Calculated properties

(110) rock-salt BaTe surface (Fm-3m), 22.6 Å thin film by DFT (r2SCAN) → E$_{vac}$ − E$_{VBM}$ 4.12 eV; vs lab value: BaTe (cubic, Fm-3m): ionisation energy = 4.8 eV (298 K, photoelectric threshold)
La4 O4 Se3 (Amm2) by DFT (PBEsol) → a-axis length 8.409 angstrom, cell parameter along the b axis 4.074 angstrom, c 13.10 angstrom; vs lab value: a = 8.579, b = 4.094, c = 13.165 Å (298 K, diffraction, on the paper's own axes)
lanthanum iron cobalt silicide La$_{2}$FeCoSi$_{2}$ (P-4m2), Au$_\text{Co}$ defect, site fraction 1/4 by SevenNet-l3i5 (machine-learned potential) → substitution energy 0.84 eV
tantalum tungsten nitride TaW$_{2}$N$_{3}$ (P-6m2), Ta$_\text{W}^{×}$ defect, 24-atom supercell, elemental reference states by PET-MAD-S 1.6 (machine-learned potential) → energy of formation -2.42 eV
MnFe$_{3}$ intermetallic (Cmmm) by DFT (PBEsol) → min. optical phonon freq. at Γ (imag. as negative) 109.2 cm-1
ordered In$_{0.375}$Al$_{0.625}$As (Amm2) by DFT (r2SCAN) (remark: doubtful: it includes the strain energy of another functional's geometry) → ΔH$_{f}$ -0.52 eV atom⁻¹
tetragonal SnF$_{2}$ by PBE0@PBE → theoretical width of the largest electronic gap close to E$_{F}$ 4.787 eV, theoretical energy gap between occupied and unoccupied states 4.787 eV
beryllium zinc oxide BeZnO$_{2}$ (I-42d), (110) surface plane, 4.6 Å thin film by HSE06@PBE → theoretical direct gap E$_{g}$,dir 4.497 eV